- MoO3H (space group P1, triclinic): derived from perturbation theory for the dielectric response (r2SCAN) in-plane birefringence Δn 0.312
- ordered Ga0.25Al0.75 (space group Pm-3m, cubic): r²SCAN mass per unit volume 3.89 g/cc, signed distance to the hull of all other phases (positive above) 56 meV atom⁻¹, E_coh per atom 3.35 eV atom⁻¹, electronic DOS g(EF) 0.35 per eV per atom
- CrB-type PtZr: r²SCAN volume 19 Å^3/atom [experimental value: PtZr (Pm-3m): volume 18.13 Å³/atom (diffraction)]
- Mg3Ca3Ge2S8 (space group R3m, rhombohedral): r²SCAN conduction-band effective mass 0.36 mₑ